We ran PBEsol+U on Ca2Ag2Al in Immm and found that its calculated E_gap is 0.00 eV.
We ran HISS on ScTiIn in Cmcm and found that its magnetization M is 0.68 μB/atom.
When TaVPt6 in Cmmm is calculated with HSE12s (remark: doubtful), the mean atomic volume is 15.2 Å³/atom.
When MoBr6 in P-31m (at 4.5 gigapascals) is calculated with r²SCAN+D3(BJ), the a is 6.018 Å, the unit-cell parameter c is 5.532 Å, the crystallographic density D_x is 5.506 g/cm^3, the average nearest-neighbor distance is 2.439 Å, the min. Br–1NN distance is 2.439 Å and the longest Br–neighbour distance in the first coordination sphere is 2.439 Å.
When InCdVBr6 in P312 is calculated with PBEsol, the transverse sound velocity v_t of the polycrystalline aggregate is 1.246 km s⁻¹ and the Θ_D (elastic) is 133.1 K.
We ran Stillinger-Weber (force field) on Hg2STe in I-42d (remark: without LO-TO splitting) and found that its ω_max(Γ) is 336 cm⁻¹.
When RbGeO6I in P312 is calculated with LAK, the calculated E_gap is 3.55 eV.
When Sn3SeTe2 in C2/m is calculated with PBEsol, the mean atomic volume is 29.4 Å³/atom.
We ran PBEsol on Na2LaTlI6 in R3 and found that its K_0 is 13 GPa.
When InHgBi2Sb2 in Pm is calculated with PET-OMat-S (machine-learned potential), the ΔE_f is 0.06 eV/atom.
When LaPdGaSn in R3m is calculated with r2SCAN, the phonon-limited basal-plane resistivity at 300 K is 24.96 uOhm cm, the 300 K lattice-scattering resistivity along c is 41.54 uOhm cm, the electron-phonon mass enhancement parameter λ is 0.413 and the electronic MFP λ_e (T = 300 K) is 6.409 nm.
We ran BLYP on BaSr2Ga in P4/mmm and found that its mean atomic volume is 45.6 Å³/atom.
We ran r2SCAN on In5NP4 in R3m (-1.5% uniaxial strain parallel to [0001]) (remark: without LO-TO splitting) and found that its ω_max(Γ) is 514 cm⁻¹.
We ran PBEsol on YHfZn4 in P4/mmm and found that its lowest zone-center optical phonon frequency (negative if imaginary) is 75.72 cm⁻¹.
We ran HSE06+D3(BJ) on Br in Fmmm (at 2 gigapascals) and found that its calculated E_gap is 0.76 eV.
We ran HSE06 on MgTiZn in P4/nmm and found that its ΔE_f is -0.08 eV/atom.
When Mn2CoAl in P4mm is calculated with HSE06 (remark: doubtful: it relaxed to a cell whose proportions differ from the given one's by over 8%), the magnetization M is 2.49 μB/atom. Experimentally, Mn2CoAl (F-43m) has a saturation moment per atom of 0.5 μB (polycrystal, 5 K, SQUID magnetometry).
When Sr7CaP4 in R3m is calculated with r²SCAN+rVV10, the mean atomic volume is 41.2 Å³/atom.
We ran PBEsol on Hf2RuN in Immm and found that its K_0 is 177 GPa.
When ScMoN3 in Pmc2_1 is calculated with r²SCAN-L, the electron band mass is 0.88 m_e.
We ran HSEsol on PtIr2Cu in P4/mmm (remark: without LO-TO splitting) and found that its ω_max(Γ) is 248 cm⁻¹.
When MgN6 in Fddd is calculated with r2SCAN (remark: doubtful: two programs disagree under PBEsol), the mean atomic volume is 17.2 Å³/atom.
We ran HSE06 on Cd2SnO4 in Pbam (+1.2% biaxial strain in the (100) plane) and found that its calculated smallest direct gap is 2.048 eV, its strain energy E_s is 2.679 meV per atom and its ⟨σ_∥⟩ (tension positive) is 2.776 GPa.
We ran HSE06 on Mn2B in I4/mcm and found that its mean atomic volume is 8.3 Å³/atom. Measurements on Mn2B (I4/mcm) find a volume of 9.29 Å³/atom (diffraction).
We ran HSE06+D3(BJ) on GeAsSe in Pnna (+1.5% biaxial strain in the (001) plane) and found that its calculated E_gap is 2.16 eV.
We ran SevenNet-l3i5 (machine-learned potential) on Ag2PdS2 in Cmc2_1 (remark: doubtful: it relaxed to a cell whose proportions differ from the given one's by over 8%; without LO-TO splitting) and found that its ω_max(Γ) is 303 cm⁻¹.
When AgPbBr3 in Pm is calculated with HSEsol, the calculated E_gap is 3.26 eV.
When AuAlO2 in Pna21 is calculated with SevenNet-0 (machine-learned potential), the lowest zone-center optical phonon frequency (negative if imaginary) is 29.50 cm⁻¹.
When SrAl2Zn2Ga2 in R-3m is calculated with PET-OMat-S (machine-learned potential) (remark: without LO-TO splitting), the ω_max(Γ) is 229 cm⁻¹.
When ordered W0.5Mo0.5Rh in Pmmm is calculated with r2SCAN, the intrinsic resistivity at 300 K is 7.7 uOhm cm.
We ran TASK on Zr2NS in P63/mmc and found that its N(E) within ~0.2 eV of E_F is 0.362 states/eV per atom.
We ran vdW-DF-cx on LiFe2SiP in I4mm and found that its N(E) within ~0.2 eV of E_F is 0.550 states/eV per atom.